Simulation summary

Ta3ZrW2 (P4/mmm), +3% uniaxial strain along [001], other dimensions held / PBEsol (remark: without LO-TO splitting) / highest phonon wavenumber at q = 0 (without LO–TO splitting) 179 cm^-1
ordered Mg<sub>0.5</sub>Hg<sub>0.5</sub>S (P-4m2) / PBEsol / B<sub>0</sub> 59 GPa
ordered Hf<sub>0.5</sub>Zr<sub>1.5</sub>O (C2/m) / PBEsol / enthalpy of formation -1.89 eV per atom
BaSr3Te2Br4 (Pm) / rVV10 / enthalpy of formation -2.15 eV per atom
Y<sub>3</sub>Rh<sub>2</sub>Ag (P4/mmm), under biaxial strain of +0.75% in the (001) plane / r2SCAN / lowest optical phonon frequency at Γ (imaginary shown as negative) 55.19 cm^-1
BaCa2S3 (Immm) / PBEsol / enthalpy of formation -2.05 eV per atom
γ-GaSe (R3m), +1% uniaxial strain along [1-100] / rVV10 / mean atomic volume 25.8 Å³ per atom [experimental value: unstrained GaSe (P63/mmc): volume 24.24 Å³/atom (diffraction)]
LiTlS (P4/nmm) / r2SCAN+rVV10 / calculated density 6.304 g/cm³ / average nearest-neighbour interatomic distance 2.656 angstrom / a-axis length 3.922 angstrom / lattice parameter c 8.334 angstrom / mean bond length between the Li site and its 8 nearest neighbours 2.598 angstrom
ordered Ba<sub>0.5</sub>Ca<sub>0.5</sub>Se<sub>0.5</sub>S<sub>0.5</sub> (P1) / r2SCAN-L / enthalpy of formation -2.26 eV per atom
TiAgCuSn (F-43m) / optB88-vdW / mean atomic volume 17.3 Å³ per atom
V<sub>4</sub>C<sub>2</sub>AsSe (P-6m2) / PET-MAD-S 1.6 (machine-learned potential) (remark: without LO-TO splitting) / highest phonon wavenumber at q = 0 (without LO–TO splitting) 613 cm^-1
TiAl3-type TaPd<sub>3</sub>, under biaxial strain of -1.5% in the (001) plane / PBEsol / density of states within about 0.2 eV of the Fermi energy 0.345 states/eV per atom / Fermi-surface average of v<sub>F</sub> 5.403 10⁵ m/s / strain energy E<sub>s</sub> 7.895 meV per atom / average in-plane stress (tensile positive) -5.783 GPa